First-principles data

| compound | symmetry | system | functional | theoretical band gap [eV] | lab value |
|---|---|---|---|---|---|
| monoclinic scandium tantalate | #4 | uniaxial [100] strain of +1% | PBE0 | 5.38 | - |
| trigonal hafnium zirconium oxide (HfZr₂O₆) | #164 | - | r2SCAN | 3.98 | - |
| tetragonal magnesium chloride | #136 | under biaxial strain of +2% in the (001) plane | HSE06@PBE | 5.89 | unstrained MgCl2 (R-3m): band gap 7.5 eV (estimated from Cl K X-ray emission and absorption spectra) |
| trigonal ordered In₀.₅Al₀.₅N | #156 | under biaxial strain of +0.75% in the (0001) plane | PW91 | 1.10 | In0.5Al0.5N (alloy, wurtzite, P63mc): optical gap 2.56 eV (film, sputtered on sapphire, degenerate n-type 10^20-10^21 cm-3, Burstein-Moss shifted) |
| βII-lithium orthovanadate | - | uniaxial [010] strain of -1.6% | r2SCANh | 5.21 | unstrained Li3VO4 (Pmn21): optical gap 3.87 eV (single crystal, UV-visible transmission edge) |
| rhombohedral As₄Cu₆Hg₃S₁₂ | #146 | uniaxial [0001] strain of +0.5% | HSE06 | 1.17 | - |
| TaWMo2Se8 | Pmm2 | +2.25% shear strain between [100] and [001] | LDA | 0.00 | - |
| monoclinic intermetallic RuFe₆ | #12 | uniaxial [010] strain of +1.5% | PBEsol | 0.00 | - |
| lead(II) oxide | - | sheet, uniaxially strained by +1% along a shortest lattice vector | PBE0@PBE | 4.47 | - |
| arsenic telluride | - | sheet | HSE06@PBE | 0.95 | - |
| trigonal ordered Sc₀.₅In₀.₅N | #156 | under biaxial strain of -3% in the (0001) plane | GW (G₀W₀@PBE) | 2.15 | - |
| tetragonal Br₂CdO₂Zr | #99 | at p = 2 GPa | HSE06@PBE | 2.91 | - |
| orthorhombic ordered W₀.₇₅Mo₀.₂₅Si₂ | #71 | - | PBE | 0.00 | - |
| orthorhombic intermetallic FeRhPtAl | #47 | uniaxial [010] strain of +3% | LDA | 0.00 | - |
| orthorhombic strontium bismuth tantalum oxide (Sr₂BiTaO₆) | #25 | - | HSE06@PBE | 2.77 | - |
| hexagonal titanium molybdenum nitride (TiMoN₂) | #187 | biaxially strained by +1.6% in the (0001) plane, cell otherwise fixed | PBEsol | 0.00 | - |